First-principles data

crystal	symmetry	system	method	remark	result	lab value
MoTiHf₂O₈	No. 12	-	HSE06	-	maximum local spin moment 1.685 μ_B	-
Ti₂SiGe	No. 47	+4.5% shear, axes [001] and [100]	r²SCAN	-	mean distance to the closest neighbouring atom 2.622 Å; shortest Si–neighbor distance in the first coordination shell 2.622 Å; largest Si–ligand distance in the first coordination shell 2.940 Å	-
ZnGeS3	R-3	-	PBEsol	doubtful: it relaxed to a cell whose proportions differ from the given one's by over 8%	orientationally averaged effective hole mass (harmonic average) 0.431 mₑ	-
IrMnSc	No. 74	-	PET-OMat-S (machine-learned potential)	doubtful: it relaxed to a cell whose proportions differ from the given one's by over 8%	cell volume per atom 15.9 A^3/atom	-
ZrAl₂BaO₆	No. 148	-	r²SCAN	-	average electron effective mass 0.63 mₑ	-
Ru₅Ge	No. 65	keeping the Ni₅Ge lattice	optPBE-vdW	-	density of states within about 0.2 eV of the Fermi energy 0.858 states/eV per atom	-
Sc₄BP₂	No. 139	-	PBEsol	-	cell volume per atom 18.1 A^3/atom	-
Sn₂CaBaO₆	No. 123	-	HSE06@PBE	-	calculated minimum direct energy gap 3.724 eV	-
PtMoW₂	No. 166	-	PBEsol	-	E_form 0.18 eV atom⁻¹	-
Hf3Ru2Ni	P4/mmm	-	PBEsol	-	cell volume per atom 16.2 A^3/atom	-
Ca2BiNbO6	C2/m	-3% uniaxial strain along [010]	HSE06	-	calculated VBM–CBM gap 2.99 eV	-
Pt2AgCu4	R3m	-	LDA	-	density of states within about 0.2 eV of the Fermi energy 0.339 states/eV per atom	-
PdCoSi₄	No. 166	keeping the RuPdSi₄ lattice	r²SCAN	-	mean distance to the closest neighbouring atom 2.383 Å; mean distance between the cobalt site and the 8 closest atoms 2.398 Å	-
wurtzite zinc sulfide	-	+2.4% shear, axes [11̄00] and [112̄0]	TASK	-	orientationally averaged effective hole mass (harmonic average) 0.584 mₑ	unstrained ZnS (P63mc): hole mass = 0.49 m_e (in the basal plane, top)
Cu₆Ag₆RuCo₃	No. 6	+1% strain along [100], no Poisson relaxation	HSE06	-	calculated VBM–CBM gap 0.00 eV	-
copper thiochromite	No. 12	-	SCAN	not the ground state; doubtful: it includes the strain energy of another functional's geometry	structural energy difference relative to the I41/amd form 304.8 meV per atom	-
C₃₂H₁₆O₆	No. 14	external pressure of 2 GPa	M06-SX	-	calculated VBM–CBM gap 1.71 eV	-
CoPt₅Mn₂	No. 156	-	PBEsol	-	total magnetic moment per atom 1.20 μB per atom	-
beta-MoSi2	P6222	+3% uniaxial strain along [0001]	LDA	doubtful: the gap is so narrow that the bands may be crossed or inverted	calculated minimum direct energy gap 0.614 eV	-
Mo4Cu3	Fmmm	+3.6% uniaxial strain along [001]	HSE06	-	calculated VBM–CBM gap 0.00 eV	-
Al₄GaP₂As₃	No. 160	+1.8% shear, axes [112̄0] and [0001]	PBEsol	doubtful	average electron effective mass 0.34 mₑ	-
AgAuBr₅	No. 12	under biaxial strain of -0.8% in the (100) plane	vdW-DF-cx	-	density of states within about 0.2 eV of the Fermi energy 0.435 states/eV per atom	-
karelianite (vanadium sesquioxide)	-	external pressure of 3 GPa	HSE06	-	total magnetic moment per atom 0.80 μB per atom	-
AgNiMg₂	No. 225	-	RPA@r²SCAN	-	E_form -0.12 eV atom⁻¹	-